Q: What does RPBE give for O6Pb2SnZr in P4mm, #99 (remark: doubtful: it includes the strain energy of another functional's geometry)?
A: The energy of formation is -1.76 eV/atom.

Q: What does GGA-PBE give for HgFeAl4Se8 in F-43m?
A: The net moment is 0.29 μB/atom.

Q: What does GGA-PBEsol give for zinc-blende ZnS in F-43m (+0.5% biaxial strain in the (001) plane) (remark: without LO-TO splitting)?
A: The top optical phonon is 280 cm-1.
In the lab, unstrained ZnS (F-43m) shows a highest zone-centre phonon of 277 cm⁻¹ (Raman scattering at room temperature).

Q: What does LDA (VWN) give for PbGe in F-43m?
A: The density of states within about 0.2 eV of the Fermi level is 0.200 states/eV per atom and the mean Fermi velocity is 8.239 10⁵ m/s.

Q: What does HSE06@PBE give for Ga7Te10 in R32, #155 (ε_[1-100] = -2.4%, uniaxial)?
A: The calculated band gap is 1.58 eV.

Task: estimate the GFN1-xTB (tight binding) result for C4PbSi3 in Pmm2, #25 (keeping the SnSi3C4 lattice) (remark: without LO-TO splitting).
Answer: top optical phonon 893 cm-1

Q: What does HSE give for Cd2SSe in P3m1, #156 (+3% [0001] uniaxial strain, lateral dimensions fixed)?
A: The calculated smallest direct gap is 1.201 eV.

Task: estimate the WC result for CdMgS4Zn2 in P3m1, #156 (P3m1 ordered phase, 30% dissimilar pairs) (remark: doubtful: it includes the strain energy of another functional's geometry).
Answer: energy of formation -0.88 eV/atom

Q: What does LDA give for C8Si7Sn in Pm, #6?
A: The mean electron mass is 0.36 m_e.

Task: estimate the optB88-vdW result for BeO2Zn in P3m1, #156.
Answer: energy of formation -2.18 eV/atom

Q: What does r2SCAN+rVV10 give for Co3N in P6322?
A: The density of states within about 0.2 eV of the Fermi level is 0.947 states/eV per atom, the spin polarisation near the Fermi level is -73.68 % and the largest spin moment on one atom is 1.327 μB.

Q: What does GGA-PBE give for AsGa5InP5 in P3m1, #156 (ε_[0001] = -1%, uniaxial) (remark: doubtful)?
A: The static permittivity is 13.8.